First-principles data

InGaTe2 (space group I222), at 2 GPa by MACE-MPA-0 (machine-learned potential) -> volume 29 Å³ per atom
B1 aluminum arsenide by RPBE -> volume 19 Å³ per atom [expt.: AlAs (F-43m): volume = 22.67 Å³/atom (diffraction)]
In<sub>2</sub>GaSb<sub>3</sub> (space group #156) by PET-OMAD-S (machine-learned potential) -> volume 33 Å³ per atom
ordered W<sub>0.5</sub>Mo<sub>0.5</sub> (space group #47), biaxially strained by -4.5% in the (100) plane by EAM (force field) -> volume 15 Å³ per atom
SnAl5 (space group C2/m) by GGA-PBEsol -> volume 18 Å³ per atom
Sr<sub>2</sub>TiGeO<sub>6</sub> (space group #225) by GGA-PBEsol -> volume 11 Å³ per atom
ScIn3O6 (space group R3), +2% uniaxial strain along [11-20] by MACE-MPA-0 (machine-learned potential) -> volume 13 Å³ per atom
ordered Ga<sub>0.5</sub>Al<sub>0.5</sub>As (space group #156) by LDA -> volume 22 Å³ per atom
Li<sub>6</sub>NBr<sub>3</sub> (space group #87), relaxed from the Cm phase by LDA -> volume 16 Å³ per atom [expt.: Li6NBr3 (Fm-3m): volume = 17.59 Å³/atom (diffraction)]
MgLa<sub>2</sub>BiO<sub>6</sub> (space group #148) by GGA-PBEsol -> volume 14 Å³ per atom
TiGe<sub>2</sub>O<sub>6</sub> (space group #21) by GGA-PBE -> volume 18 Å³ per atom
Ru<sub>3</sub>Ni<sub>5</sub>Ge<sub>2</sub>Si<sub>2</sub> (space group #156), biaxially strained by +0.8% in the (0001) plane by GGA-PBEsol -> volume 12 Å³ per atom
C36 NbCo<sub>2</sub>, ε_[1-100] = +1.6%, uniaxial by MACE-MPA-0 (machine-learned potential) -> volume 13 Å³ per atom [expt.: unstrained NbCo2 (Fd-3m): volume = 12.95 Å³/atom (diffraction)]
Cr<sub>3</sub>MoO<sub>12</sub> (space group #99) by GGA-PBEsol -> volume 14 Å³ per atom
HfZrSe4 (space group R-3m) by PET-MAD-S 1.6 (machine-learned potential) -> volume 22 Å³ per atom
Ag<sub>3</sub>In<sub>3</sub>SnSb (space group #25), ε_[010] = -1.2%, uniaxial by GGA-PBEsol -> volume 23 Å³ per atom